First-principles data

(11-20)-oriented trigonal PtSn2Zn surface (P-3m1), 8.8 Å thick film | GGA-PBE | average nearest-neighbour interatomic distance: 2.678 Å | slab thickness between the outermost nuclei: 6.867 Å | separation of the closest pair of atoms: 2.618 Å
trigonal ordered CdS0.75Se0.25 (P3m1), As replacing S (AsS) (site 3 of 3), sublattice concentration 1/12 | GGA-PBEsol | substitution energy E_sub: 2.20 eV
(11-20)-oriented rhombohedral AlAsBSb surface (R3m), 7.8 Å thick film | revPBE | calculated minimum direct band gap: 0.909 eV
monoclinic PdS6Ta2 (C2/m), neutral Ta vacancy (VTa), supercell size: 27 atoms, reference: pure elements | PET-OMAD-S (machine-learned potential) (remark: doubtful: it includes the strain energy of another functional's geometry) | energy of formation: 6.67 eV
hcp Co (P63/mmc) | PW91 | DOS near EF (about ±0.2 eV): 0.911 states/eV per atom | mean magnitude of the group velocity on the Fermi surface: 3.329 10⁵ m/s | spin polarisation near the Fermi level: -65.09 % | maximum spin magnetic moment on a single atom: 1.568 μB; vs measured: ordered moment 1.72 μB (for Co, 0 K, neutron diffraction)
rutile manganese dioxide | r²SCAN | DOS near EF (about ±0.4 eV): 0.037 states/eV per atom | maximum spin magnetic moment on a single atom: 2.397 μB; vs measured: ordered moment 2.34 μB (for Mn)
tetragonal lithium gallate (I41/amd) | GGA-PBEsol | lattice parameter a: 4.044 Å | c-axis length: 8.515 Å | density: 5.184 g/cm³ | average nearest-neighbour interatomic distance: 1.970 Å | separation of the closest pair of atoms: 1.951 Å; vs measured: LiGaO2 (orthorhombic, class 2mm, Pna21): density 4.19 g/cm³
fcc iridium, neutral N interstitial (N(i)), supercell of 27 atoms | GGA-PBEsol | greatest distance moved by any host atom: 0.210 Å
trigonal ordered GaSe0.75S0.25 (P3m1), neutral Se vacancy (VSe) (site 3 of 3), -2.4% biaxial strain in the (0001) plane, 32-atom supercell | PBE+D3(BJ) | mean outward relaxation of the nearest neighbours around the defect: -0.236 Å | greatest distance moved by any host atom: 0.246 Å
YSc2InN4 (C2/m), (010) surface, 8.2 Å film | GGA-PBEsol | calculated bandgap energy: 0.69 eV
monoclinic Al5Cu3Ni2 (Cm) | optB88-vdW | DOS near EF (about ±0.4 eV): 0.286 states/eV per atom
trigonal yttrium monobromide (P-3m1), free-standing 2D crystal, number of layers: 3 | DFT-LDA | calculated bandgap energy: 0.00 eV
trigonal ordered MoS0.25Te1.75 (P3m1), Sn replacing Mo (SnMo) (site 2 of 4), sublattice concentration 1/12 | rev-vdW-DF2 | lattice parameter a: 3.554 Å | c-axis length: 27.40 Å | mean dopant–neighbour distance over the 6 closest atoms: 2.868 Å | relative change in volume per atom: 2.877 %
orthorhombic lead scandium niobate (Amm2), neutral Pb vacancy (VPb), supercell size: 30 atoms, reference: pure elements | GGA-PBEsol | energy of formation: 4.09 eV
(0 0 1)-oriented NaCl-type calcium selenide surface, 8.9 Å thick film | GGA-PBE | CBM depth below vacuum: 2.51 eV; vs measured: CaSe (Fm-3m): electron affinity 2.32 eV (temperature dependence of conductivity and thermionic emission)
monoclinic chromium(II) fluoride (P21/c), Ag replacing Cr (AgCr), -1.2% biaxial strain in the (100) plane, 1/12 doping | r2SCAN+rVV10 | net spin magnetisation per cell: 43 μB | maximum spin magnetic moment on a single atom: 3.080 μB
Cu2NiSn (Pmmn), (100) surface, 8.6 Å film | GGA-PBEsol | DOS near EF (about ±0.2 eV): 0.491 states/eV per atom
hexagonal AlC4SiTi6 (P-6m2), neutral Al vacancy (VAl), supercell of 48 atoms | DFT-LDA | DOS near EF (about ±0.4 eV): 0.406 states/eV per atom
orthorhombic Ni2Pt3Y (Cmmm) | vdW-DF-cx (remark: doubtful: it includes the strain energy of another functional's geometry) | formation enthalpy: -0.59 eV atom⁻¹
hexagonal CSiW2 (P-6m2) | PET-MAD-S 1.6 (machine-learned potential) (remark: without LO-TO splitting) | ω_max(Γ): 620 1/cm
ordered Sb2Se1.5Te1.5, free-standing 2D crystal | HSE06@PBE | calculated largest gap near EF: 0.948 eV | calculated energy separation between the highest filled and lowest empty states: 0.948 eV
tetragonal BrCl2CsSr (P4mm) | PBEsol+SOC | calculated bandgap energy: 4.57 eV
(1 1 0)-oriented tetragonal CoGeNiSi surface (P4mm), 6.6 Å thick film | DFT-LDA | calculated bandgap energy: 0.00 eV
(0 0 1)-oriented monoclinic Al4Ni3 surface (C2/m), 13.7 Å thick film | GGA-PBE | DOS near EF (about ±0.2 eV): 0.544 states/eV per atom